Task: estimate the DFT-PBEsol result for Li3Al2 (R-3m).
Answer: bulk modulus B 40 GPa

Q: What does WC give for 3C-Ag (+1.5% isotropic strain within the (001) plane)?
A: The basal-plane resistivity scaling figure of merit (ρ0λ) is 8.332 10⁻¹⁶ Ω m² and the c-axis resistivity scaling figure of merit (ρ0λ) is 8.446 10⁻¹⁶ Ω m².

Q: What does PET-OMAD-S (machine-learned potential) give for fluorite CdF₂ (Fm3̄m) (external pressure of 5 GPa)?
A: The polycrystalline longitudinal sound velocity is 5.176 km s⁻¹, the polycrystalline shear wave velocity is 2.209 km s⁻¹ and the Debye temperature derived from elastic moduli is 320.2 K.
In the lab, CdF2 (CaF2 type, Fm-3m) at ambient pressure shows a Debye temperature of 317 K (298 K, diffraction, X-ray Debye-Waller factors). In the lab, CdF2 (fluorite, Fm-3m) at ambient pressure shows a longitudinal speed of sound of 4.829 km/s (295 K, Hill average of single-crystal constants, ultrasonic pulse) and a transverse speed of sound of 2.274 km/s (295 K, Hill average of single-crystal constants, ultrasonic pulse).

Q: What does DFT-PBEsol give for AlBAs₂ (R3m) (external pressure of 10 GPa)?
A: The relative volume change is -8.950 %.

Q: What does MACE-MPA-0 (machine-learned potential) give for B11 TiAu (P4/nmm)?
A: The cell volume per atom is 17 Å³ per atom.
As measured, TiAu (Pm-3m) has a volume of 17.23 Å³/atom (diffraction).

Q: What does DFT (LDA) give for Mg2ZnTe3 (I-4m2)?
A: The cell volume per atom is 30 Å³ per atom.

Task: estimate the WC result for alpha′-Ag₃In (Pm3̄m).
Answer: avg. Fermi velocity vF 12.22 10⁵ m/s, G_VRH 25.45 GPa, Young's modulus (Voigt–Reuss–Hill average) 70.35 GPa, elastic stiffness constant C11 112.8 GPa, elastic stiffness constant C12 92.50 GPa and elastic stiffness constant C44 46.19 GPa
In experiments on Ag3In (alloy, P63/mmc), the Young's modulus is 82.3 GPa (303 K, nanoindentation).

Q: What does DFT-PBEsol give for AlNbCN (P3m1)?
A: The electronic DOS in a window of about ±0.2 eV centered on the Fermi energy is 0.631 states/eV per atom, the avg. Fermi velocity vF is 2.316 10⁵ m/s, the direction-averaged Drude plasma frequency is 3.147 eV, the ħω_p,ab is 3.351 eV, the c-axis Drude plasma frequency is 2.693 eV and the direction-averaged ρλ is 12.93 10⁻¹⁶ Ω m².

Task: estimate the GW (G₀W₀@PBE) result for AgAlS₂ (P3m1) (under uniaxial strain of +1.5% in the [0001] direction, other dimensions fixed).
Answer: theoretical minimum direct energy gap 2.733 eV
When unstrained AgAlS2 (chalcopyrite, I-42d) is measured, the band gap is 3.13 eV.

Q: What does PET-OMAD-S (machine-learned potential) give for ZnSiN₂ (P3m1) (remark: without LO-TO splitting)?
A: The maximum zone-center phonon frequency (no LO-TO splitting) is 997 cm^-1.

Task: estimate the DFT-PBEsol result for GeSiC₂ (P4̄m2).
Answer: cell volume per atom 11 Å³ per atom

Q: What does DFT-PBEsol give for zinc blende ZnSe ((001)-plane biaxial strain: +1.5%, cell clamped out of plane)?
A: The average nearest-neighbour interatomic distance is 2.466 Å, the minimum first-shell distance around Se is 2.466 Å and the longest Se bond length in the first coordination shell is 2.466 Å.

Q: What does RPBE give for B2 IrAl?
A: The direction-averaged Drude plasma frequency is 4.349 eV and the direction-averaged ρλ is 22.95 10⁻¹⁶ Ω m².

Task: estimate the HSE06@PBE result for rock salt LiF (external pressure of 1.5 GPa).
Answer: theoretical minimum direct energy gap 11.55 eV
Measurements on LiF (NaCl structure, Fm-3m) at ambient pressure find a band gap of 13.6 eV.

Q: What does DFT-PBEsol give for MgZn₂S₃ (I4̄m2)?
A: The cell volume per atom is 20 Å³ per atom.

Task: estimate the GLLB-SC result for CaAlSiH (P3m1).
Answer: me* 0.29 m₀